{"compound": "Nb6IrSi", "space_group": "Pmna", "system": "(021) face", "method": "r²SCAN", "surface energy [J/m²]": 2.5}
{"compound": "tetragonal Fe2B", "space_group": "I4/mcm", "method": "r²SCAN", "bulk modulus [GPa]": 240, "experiment": "bulk modulus = 164 GPa"}
{"compound": "KBaNb2O6", "space_group": "Fm-3m", "system": "(311) face", "method": "r²SCAN", "surface energy [J/m²]": 1.2}
{"compound": "MgRuSn4", "space_group": "I4/mcm", "method": "r²SCAN", "volume [Å³ per atom]": 22, "experiment": "volume = 21.21 Å³/atom (diffraction)"}
{"compound": "KNbO2", "space_group": "P6_3/mmc", "system": "temperature: 300", "method": "Boltzmann equation in r²SCAN", "mean lattice thermal conductivity at 300 K by the Boltzmann equation in r2SCAN [W/(m K)]": 27.44, "lattice thermal conductivity in r2SCAN at 300 K in the worst direction [W/(m K)]": 10.09, "ratio of the lattice thermal conductivity in r2SCAN at 300 K in the best direction to that in the worst": 3.6, "mean width of the phonons, as a share of their frequency, in r2SCAN at 300 K [%]": 0.7, "share of the lattice thermal conductivity that is tunnelling between modes at 300 K by the Boltzmann equation in r2SCAN [%]": 0.35}
{"compound": "SnGeSi4", "space_group": "R-3m", "system": "temperature: 300", "method": "Boltzmann equation in the hybrid HSE06", "remark": "k-mesh untested", "mean lattice thermal conductivity at 300 K by the Boltzmann equation in HSE06 [W/(m K)]": 38.11, "lattice thermal conductivity in HSE06 at 300 K in the worst direction [W/(m K)]": 15.64, "ratio of the lattice thermal conductivity in HSE06 at 300 K in the best direction to that in the worst": 3.2}
{"compound": "Co5CdIn10", "space_group": "Pm", "system": "(101) surface", "method": "r²SCAN", "surface energy [J/m²]": 0.8}
{"compound": "WPt", "space_group": "Pmma", "method": "r²SCAN", "volume [Å³ per atom]": 15}
{"compound": "RbAg2Au3", "space_group": "P6/mmm", "system": "(11-21) surface", "method": "r²SCAN", "surface energy [J/m²]": 0.6}
{"compound": "As4S3", "space_group": "P213", "system": "temperature: 600, bands: hse06, doping: 21", "method": "r²SCAN's bands fitted to HSE06's (with spin-orbit coupling)", "band gap of the bands used, in HSE06 with spin-orbit coupling, negative for an overlap [eV]": 3.17}
{"compound": "Na2S3 (sodium trisulfide)", "space_group": "C2/c", "method": "DD-r²SCANH", "computed band gap [eV]": 3.1}
{"compound": "Lu3HfTe4", "space_group": "Pm-3m", "method": "r²SCAN+rVV10", "volume [Å³ per atom]": 26}